DFT results

We ran HSE06 on a tin substitutional on tungsten in SrWO₄ (strontium tungsten oxide) (C2/c, No. 15) (1 in every 4 substituted) and found that its calculated largest energy gap near the Fermi level is 3.196 eV, its calculated HOMO-LUMO energy gap ΔE_HL is 2.237 eV, its total spin moment per cell is 2 μB and its maximum site-projected spin moment is 0.846 μB.
When KNaTa₂O₆ (Fm-3m, No. 225) is calculated with TPSSh, the calculated largest energy gap near the Fermi level is 3.098 eV and the calculated HOMO-LUMO energy gap ΔE_HL is 3.098 eV.
We ran r2SCAN on neutral antisite tellurium on the beryllium sublattice in Mg₂BeCd₃Te₆ (P3m1, No. 156) (simulation box of 48 atoms) and found that its calculated largest energy gap near the Fermi level is 0.242 eV and its calculated HOMO-LUMO energy gap ΔE_HL is 0.242 eV.
We ran DD-r2SCANH on Ba2SrSeO6 (Fm-3m) and found that its calculated largest energy gap near the Fermi level is 5.839 eV and its calculated HOMO-LUMO energy gap ΔE_HL is 5.839 eV.
When In0.75Ga0.25P (P63mc) is measured, the band gap is 1.6 eV (nanostructure, 10 K, photoluminescence assigned to band-to-band emission). We ran B3PW91 on B substituting for Ga in In3GaP4 (P-4m2) (1 in 4) and found that its calculated largest energy gap near the Fermi level is 1.754 eV and its calculated HOMO-LUMO energy gap ΔE_HL is 1.754 eV.
When a carbon substitutional on arsenic (site 2 of 2) in InGa₂P₂As (P3m1, No. 156) (1 in every 6 substituted) is calculated with HSE06, the calculated largest energy gap near the Fermi level is 1.446 eV and the calculated HOMO-LUMO energy gap ΔE_HL is 0.000 eV.
We ran DD-r2SCANH on a neutral Ti vacancy (site 2 of 2) in HfTi2SiO8 (Imm2) (48-atom cell) and found that its calculated largest energy gap near the Fermi level is 2.038 eV, its calculated HOMO-LUMO energy gap ΔE_HL is 1.499 eV and its total spin moment per cell is 4 μB.
When a neutral zirconium vacancy defect in ZrI₄ (zirconium(IV) iodide) (C2/c, No. 15) (simulation box of 40 atoms) is calculated with HSE06+D3(BJ), the calculated largest energy gap near the Fermi level is 1.728 eV and the calculated HOMO-LUMO energy gap ΔE_HL is 1.728 eV.
When a chlorine substitutional on bromine (3-fold site) in Rb₂PoBr₆ (I4/m, No. 87) (1 in every 24 substituted) is calculated with PBEsol (remark: doubtful: the cell isn't fully relaxed), the calculated largest energy gap near the Fermi level is 2.539 eV and the calculated HOMO-LUMO energy gap ΔE_HL is 2.539 eV.
Experiment gives Al0.5In0.5N (alloy, wurtzite, P63mc) an optical gap of 2.56 eV (film, sputtered on sapphire, degenerate n-type 10^20-10^21 cm-3, Burstein-Moss shifted). We ran DD-RSH-CAM on a carbon substitutional on nitrogen (site 2 of 8) in InAlN₂ (Pm, No. 6) (6.25% C doping) (remark: doubtful: the run may have ended in a false, metastable or unconverged electronic or spin state) and found that its calculated largest energy gap near the Fermi level is 1.063 eV, its calculated HOMO-LUMO energy gap ΔE_HL is 0.000 eV, its total spin moment per cell is 0.000 μB and its maximum site-projected spin moment is 0.000 μB.
We ran LDA on Zn₃Ga₂Se₆ (R3, No. 146) and found that its calculated largest energy gap near the Fermi level is 1.073 eV and its calculated HOMO-LUMO energy gap ΔE_HL is 1.073 eV.
We ran RS-DDH on a neutral oxygen self-interstitial in RbTlO (C2/m, No. 12) (simulation box of 36 atoms) and found that its calculated largest energy gap near the Fermi level is 2.735 eV and its calculated HOMO-LUMO energy gap ΔE_HL is 2.735 eV.
When CdI2-type silicon(IV) sulfide is calculated with HSE06, the calculated largest energy gap near the Fermi level is 2.321 eV and the calculated HOMO-LUMO energy gap ΔE_HL is 2.321 eV.
We ran HSE06 on Te substituting for S (site 1 of 2) in GaPO2S2 (P1) (1 in 12) and found that its calculated largest energy gap near the Fermi level is 3.754 eV and its calculated HOMO-LUMO energy gap ΔE_HL is 3.754 eV.
We ran r2SCAN on Ge substituting for O (1-fold site) in tetragonal PbTiO3 (P4mm) (1 in 18) (remark: doubtful) and found that its calculated largest energy gap near the Fermi level is 0.861 eV.
In the lab, MgSiO3 (enstatite, Pbca) shows a band gap of 8.8 eV (300 K, normal-incidence specular reflectance). We ran MS-PBEl on akimotoite (magnesium metasilicate) (R-3, No. 148) and found that its calculated largest energy gap near the Fermi level is 6.577 eV and its calculated HOMO-LUMO energy gap ΔE_HL is 6.577 eV.
We ran HSE06 on Ag₂SiSeTe₂ (Cm, No. 8) and found that its calculated largest energy gap near the Fermi level is 1.090 eV and its calculated HOMO-LUMO energy gap ΔE_HL is 1.090 eV.
Experimentally, undoped AgGaSe2 (I-42d) has a band gap of 1.83 eV (direct). We ran MVS on an iodine substitutional on selenium in chalcopyrite silver selenogallate (1 in every 16 substituted) and found that its calculated largest energy gap near the Fermi level is 1.543 eV and its calculated HOMO-LUMO energy gap ΔE_HL is 0.000 eV.
We ran HSE06 on a freestanding sheet of InGa₃Se₃S and found that its calculated largest energy gap near the Fermi level is 2.631 eV and its calculated HOMO-LUMO energy gap ΔE_HL is 2.631 eV.
In the lab, undoped YN (Fm-3m) shows a band gap of 1.5 eV. When Sr substituting for Y in rock-salt YN (Fm-3m) (3.7% Sr) is calculated with HSE06, the calculated largest energy gap near the Fermi level is 1.158 eV and the calculated HOMO-LUMO energy gap ΔE_HL is 0.000 eV.
When neutral interstitial hydrogen in CuInGa₄Se₈ (P-42m, No. 111) (simulation box of 28 atoms) is calculated with PBEsol, the calculated largest energy gap near the Fermi level is 0.274 eV and the calculated HOMO-LUMO energy gap ΔE_HL is 0.000 eV.
When MgCdZn₂O₄ (I-4, No. 82) is calculated with LDA, the calculated largest energy gap near the Fermi level is 0.951 eV and the calculated HOMO-LUMO energy gap ΔE_HL is 0.951 eV.
When a tellurium substitutional on phosphorus (site 2 of 5) in In₆P₅As (Pm, No. 6) (1 in every 10 substituted) is calculated with HSE06, the calculated largest energy gap near the Fermi level is 0.880 eV and the calculated HOMO-LUMO energy gap ΔE_HL is 0.000 eV.
When a bismuth substitutional on calcium in CaZnO₂ (Pnma, No. 62) (1 in every 8 substituted) is calculated with HSE06, the calculated largest energy gap near the Fermi level is 3.214 eV and the calculated HOMO-LUMO energy gap ΔE_HL is 0.000 eV.
When Bi2OS2 (P4/nmm) is measured, the optical gap is 0.99 eV (from a Tauc plot that assumes a direct transition, at an unstated temperature, by diffuse reflectance, on a powder). When Bi₂OS₂ (Cmc2₁, No. 36) is calculated with DD-RSH-CAM, the calculated largest energy gap near the Fermi level is 2.029 eV and the calculated HOMO-LUMO energy gap ΔE_HL is 2.029 eV.
We ran HSE06 on Ag₂CrGaO₄ (C2/m, No. 12) and found that its calculated largest energy gap near the Fermi level is 2.454 eV, its calculated HOMO-LUMO energy gap ΔE_HL is 2.454 eV and its maximum site-projected spin moment is 2.608 μB.
In experiments on undoped ZnS (phase not stated), the band gap is 3.7 eV (0 K). When a ruthenium substitutional on zinc (site 3 of 5) in ZnS (zinc monosulfide) (Cm, No. 8) (1 in every 15 substituted) is calculated with HSE06 (remark: doubtful: a missing or small moment may come from starting with too little spin, or none), the calculated largest energy gap near the Fermi level is 0.533 eV, the calculated HOMO-LUMO energy gap ΔE_HL is 0.000 eV, the total spin moment per cell is 2 μB and the maximum site-projected spin moment is 1.378 μB.
When YSbS₃ (P2₁/m, No. 11) is calculated with HSE06, the calculated largest energy gap near the Fermi level is 1.395 eV and the calculated HOMO-LUMO energy gap ΔE_HL is 1.395 eV.
Experimentally, undoped CdS (cubic, F-43m) has a band gap of 2.5 eV (298 K). We ran PBEsol on Sr substituting for Cd in zinc-blende CdS (F-43m) (1 in 16) and found that its calculated largest energy gap near the Fermi level is 1.133 eV and its calculated HOMO-LUMO energy gap ΔE_HL is 1.133 eV.
When CsLi₂H₆N₃ (Cmcm, No. 63) is calculated with HSE06, the calculated largest energy gap near the Fermi level is 3.612 eV and the calculated HOMO-LUMO energy gap ΔE_HL is 3.612 eV.
We ran sX-LDA on a ruthenium substitutional on silicon in Si₂N₂O (disilicon dinitride oxide) (Cmc2₁, No. 36) (12.5% Ru doping) and found that its calculated largest energy gap near the Fermi level is 2.647 eV and its calculated HOMO-LUMO energy gap ΔE_HL is 2.647 eV.
We ran HSE06 on an antimony substitutional on niobium in Sr₂AlNbO₆ (strontium aluminum niobate) (Fm-3m, No. 225) (1 in every 4 substituted) and found that its calculated largest energy gap near the Fermi level is 4.584 eV and its calculated HOMO-LUMO energy gap ΔE_HL is 4.584 eV.